Calculated properties

| compound | space group | case | method | remark | result | lab value |
|---|---|---|---|---|---|---|
| Cd3Zn2STe4 | Imm2 | - | WC | - | calculated band gap Eg 0.55 eV | - |
| CoPt2NiSi2 | R3m, rhombohedral | +1.5% (0001) biaxial strain, out-of-plane dimension fixed | SevenNet-0 (machine-learned potential) | doubtful: it relaxed to a cell whose proportions differ from the given one's by over 8% | min. optical phonon freq. at Γ (imag. as negative) 59.79 1/cm | - |
| ZrVSb | I4/mmm | - | PBEsol | without LO-TO splitting | highest-frequency Γ mode without LO–TO splitting 292 1/cm | - |
| RbBaSrO6Br | R3m, rhombohedral | - | MACE-MPA-0 (machine-learned potential) | - | bulk modulus B0 46 GPa | - |
| Cd3TiRh4 | P4/mmm, tetragonal | - | PET-OMat-S (machine-learned potential) | - | min. optical phonon freq. at Γ (imag. as negative) 63.72 1/cm | - |
| TeAsI | P63mc | - | r2SCAN+D3(BJ) | - | calculated lowest direct bandgap 1.264 eV | - |
| RuGe2 | C2/m, monoclinic | under 20 GPa | r2SCAN+SOC | - | calculated band gap Eg 0.00 eV | - |
| Mg2SiTe4 | I-42m | - | PBEsol | doubtful | reciprocal of the direction-averaged inverse hole effective mass 0.585 m₀ | - |
| SrCd2Ga2 | I4/mmm, tetragonal | - | HSE06 | - | mean density of states in a window of roughly ±0.2 eV centred on EF 0.327 states/eV per atom | - |
| ZnSiS3 | R-3, rhombohedral | - | rVV10 | - | min. optical phonon freq. at Γ (imag. as negative) 68.33 1/cm | - |
| InAl3AsSb3 | P3m1, trigonal | - | LDA | - | volume per atom 27.9 Å^3/atom | - |
| AuAg4In3 | P-6m2 | - | MS-B86bl | doubtful | mean density of states in a window of roughly ±0.2 eV centred on EF 0.349 states/eV per atom | - |
| RhCu2In | I-4m2 | on the lattice of RhZn2In | HSE06 | - | mean density of states in a window of roughly ±0.2 eV centred on EF 0.327 states/eV per atom; mean carrier speed at the Fermi energy 8.257 10⁵ m/s | - |
| CaScCu2Si2 | P-3m1 | - | HSE12 | - | volume per atom 17.8 Å^3/atom | - |
| ScZn2SbSO5 | P1, triclinic | - | r²SCAN | - | volume per atom 12.5 Å^3/atom | - |
| MnF3 | Pm-3m | - | PBEsol | without LO-TO splitting | highest-frequency Γ mode without LO–TO splitting 512 1/cm | - |
| L21 Co2FeAl | - | uniaxial strain ∥ [111]: +0.75% | PBEsol | - | net magnetic moment μ 1.23 μB/atom | unstrained Co2FeAl (Heusler, Fm-3m): saturation moment per atom 1.3 μB |
| CuCd2AlSe4 | I-42m | - | r²SCAN | - | effective mass of electrons 0.12 m₀ | - |
| PtLi2In | P4/mmm, tetragonal | lattice parameters set to PtAu2In values | HISS | - | mean density of states in a window of roughly ±0.2 eV centred on EF 0.288 states/eV per atom; mean carrier speed at the Fermi energy 9.580 10⁵ m/s | - |
| stannite copper cadmium tin selenide | I-42m, tetragonal | uniaxial strain ∥ [001]: +4.5% | r2SCAN+D3(BJ)+SOC | - | volume per atom 24.3 Å^3/atom | unstrained Cu2CdSnSe4 (I-42m): volume 24.26 Å³/atom (diffraction) |
| ScLaPt2Al2 | P-3m1 | at 8 GPa | r²SCAN | - | volume change -6.891 % | - |
| Sr2RuAlO6 | Fm-3m | +1.5% biaxial strain in the (001) plane | r2SCAN+SOC | not the ground state | maximum site-projected spin moment 1.965 μB; magnitude of the largest atomic orbital magnetic moment 0.026 μB | - |
| Li4TiSnO6 | C2/m, monoclinic | - | rigid-ion Morse (force field) | doubtful: the cell and its end members may not have kept one structure | excess enthalpy over a mechanical mixture of Cmmm Li2SnO3 and Cmmm Li2TiO3 -0.404 meV atom⁻¹ | - |
| Sc3AlN4 | Pm-3m, cubic | under 10 GPa | HSE06 | - | calculated lowest direct bandgap 1.348 eV | - |
| Zn3Au4Sn | Im-3m, cubic | - | PET-OMat-S (machine-learned potential) | - | volume per atom 17.8 Å^3/atom | - |
| lithium tetraiodoaluminate (LiAlI4) | I-4, tetragonal | - | LDA | - | volume per atom 35.6 Å^3/atom | - |
| BaPtSn3 | I4mm, tetragonal | - | PBEsol | - | enthalpy of formation -0.74 eV per atom | - |
| BaSrZn4 | Imm2, orthorhombic | - | HISS | - | calculated band gap Eg 0.00 eV | - |
| Na2ZnSnSe3S | Cm, monoclinic | - | r²SCAN | - | effective mass of electrons 0.22 m₀ | - |
| Ta6RuCo | Pm-3, cubic | - | PBEsol | - | enthalpy of formation -0.17 eV per atom | - |
| CdAlInGeSbAs3 | P1 | - | r²SCAN | - | ρ_calc 5.204 g cm⁻³; average nearest-neighbor distance 2.522 Å; a-axis lattice constant 6.047 Å; b-axis length 6.056 Å; c lattice constant 7.221 Å; mean separation ⟨d⟩ between indium and its 4 closest neighbors 2.690 Å | - |
| In3Al2P4Sb | R3m | +3% biaxial strain in the (0001) plane | r²SCAN | - | min. optical phonon freq. at Γ (imag. as negative) 34.17 1/cm | - |